DFT results

MnVC$_{2}$ (space group P$\bar{6}$m2)
functional: MACE-MPA-0 (machine-learned potential)
lowest zone-centre optic mode frequency (negative when imaginary): 196.6 cm-1

GeSi$_{3}$C (space group R3m), +1.2% biaxial strain parallel to (0001)
functional: GGA-PBE
volume per atom: 17.3 Å^3/atom

In2AsSb (space group P-4m2)
functional: GGA-PBE
lowest zone-centre optic mode frequency (negative when imaginary): 43.27 cm-1

FeCo$_{3}$ (space group Cmmm), +2.4% biaxial strain parallel to (001)
functional: MEAM (force field)
volume per atom: 11.6 Å^3/atom

magnesium metasilicate (space group R32)
functional: GGA-PBEsol
enthalpy of formation: -2.77 eV atom⁻¹
experiment: MgSiO3 (enstatite (α1), Pbca): formation enthalpy = -1550 kJ/mol (298 K)

wurtzite cadmium selenide (space group P6$_{3}$mc), ε_[0001] = +3%, uniaxial
functional: r²SCAN
computed energy gap: 0.96 eV
experiment: unstrained CdSe (P63mc): band gap = 1.7 eV (bulk)

ZnAuAg$_{2}$ (space group Pmm2)
functional: PET-OMat-S (machine-learned potential)
enthalpy of formation: -0.09 eV atom⁻¹

trigonal Te (space group P3121), -0.5% biaxial strain in the (0001) plane
functional: GW (G₀W₀@PBEsol)
computed energy gap: 0.39 eV
experiment: unstrained Te (P3121): band gap = 0.33 eV

TaSbO$_{5}$ (space group I4mm), under 20 GPa
functional: PBE0
computed minimum direct band gap: 3.696 eV

L10 PtNi (space group P4/mmm), under 4 GPa
functional: GGA-PBEsol
volume per atom: 12.5 Å^3/atom

InGaS$_{3}$ (space group R32), +1.6% biaxial strain in (0001), no Poisson relaxation
functional: HSE06@PBE
computed minimum direct band gap: 1.295 eV
experiment: unstrained InGaS3 (P61): band gap = 2.73 eV (imaging spectroscopic ellipsometry)

B2 PtTi (space group Pm$\bar{3}$m)
functional: GGA-PBEsol
remark: doubtful: the cell is unstable against strain in DFT
elastic modulus C$_{11}$: 172.2 GPa
elastic modulus C$_{12}$: 219.9 GPa
elastic modulus C$_{44}$: 57.62 GPa

Cs2NaInCl6 (space group Fm-3m), -1.6% biaxial strain in the (001) plane
functional: GGA-PBEsol
average electronic part of the relative permittivity: 3.012
n$_{∞}$ (orientational average): 1.735
signed birefringence (n$_{ε}$ − n$_{ω}$): 0.002

Zr$_{2}$TiGeO$_{8}$ (space group Cm), +3% biaxial strain parallel to (100)
functional: PBE0
computed minimum direct band gap: 5.757 eV

Sr$_{2}$RuFeO$_{6}$ (space group P4/mmm)
functional: revPBE+U
mean density of states in a window of roughly ±0.2 eV centred on E$_{F}$: 0.256 states/eV per atom
spin polarization near E$_{F}$: 22.29 %
maximum local spin moment: 4.259 Bohr magnetons

YGa2Al2N5 (space group Cm)
functional: GGA-PBEsol
remark: doubtful: it includes the strain energy of another functional's geometry
enthalpy of formation: -0.86 eV atom⁻¹

Ge$_{2}$SiC (space group R3m), under 8 GPa
functional: GGA-PBE
volume per atom: 14.7 Å^3/atom

As$_{2}$Te$_{2}$S (space group R3m)
functional: PBE+D3(BJ)
enthalpy of formation: -0.04 eV atom⁻¹

rock-salt SiC (space group Fm-3m), +2.4% uniaxial strain along [111]
functional: GGA-PBEsol
volume per atom: 8.5 Å^3/atom
experiment: unstrained SiC (24-layer polytype, R3m): volume = 10.37 Å³/atom (diffraction)

2H-tungsten diselenide, -1.2% biaxial strain parallel to (0001)
functional: PBE0@PBE
computed minimum direct band gap: 3.035 eV
experiment: unstrained WSe2 (P63/mmc): smallest direct gap = 1.62 eV (spectroscopic ellipsometry)

CdHg$_{2}$Te$_{3}$ (space group C2), ε_[100] = +3%, uniaxial
functional: HSE06@PBE
computed minimum direct band gap: 1.310 eV

ZrNbCrN3 (space group Imm2), -2.25% biaxial strain in the (001) plane, other dimensions held
functional: GGA-PBEsol
computed energy gap: 0.00 eV

PbZnSSe (space group R3m), constrained to the PbSnSSe lattice
functional: B3LYP
computed energy gap: 1.42 eV

fct CoPt
functional: WC
volume per atom: 13.0 Å^3/atom
experiment: volume = 13.34 Å³/atom (diffraction)